{"formula": "LiI", "sg": "Fm-3m", "xc": "rev-vdW-DF2", "bulk modulus [GPa]": 22, "experiment": "bulk modulus = 17.08 GPa (rock salt, single crystal, 295 K, isothermal, converted from adiabatic, ultrasonic pulse)"}
{"formula": "CuSiO3·H2O", "sg": "R-3", "xc": "r2SCAN meta-GGA", "bulk modulus [GPa]": 100}
{"formula": "cubic yttrium gallium garnet", "sg": "Ia-3d, #230", "xc": "RPBE", "bulk modulus [GPa]": 141, "experiment": "bulk modulus = 175 GPa (garnet, single crystal, from measured elastic constants, Brillouin scattering)"}
{"formula": "rocksalt rubidium iodide", "xc": "DFT (PBE)", "bulk modulus [GPa]": 9, "experiment": "bulk modulus = 10.5 GPa (rock-salt)"}
{"formula": "calcium metagermanate perovskite", "sg": "Pnma, #62", "xc": "r2SCAN+D4", "bulk modulus [GPa]": 203, "experiment": "bulk modulus = 198 GPa (orthorhombic GdFeO3-type perovskite, ceramic, ultrasonic measurement)"}
{"formula": "monoclinic ZrO2", "sg": "P21/c", "xc": "rVV10", "bulk modulus [GPa]": 182, "experiment": "bulk modulus = 187 GPa (single crystal, average of single-crystal elastic constants from Brillouin scattering)"}
{"formula": "Ta2AlC MAX phase", "sg": "P63/mmc", "xc": "r2SCANh", "bulk modulus [GPa]": 209, "experiment": "bulk modulus = 251 GPa (MAX phase)"}
{"formula": "LiH", "sg": "Fm-3m", "xc": "DFT (PBEsol)", "bulk modulus [GPa]": 37, "experiment": "bulk modulus = 32.4 GPa"}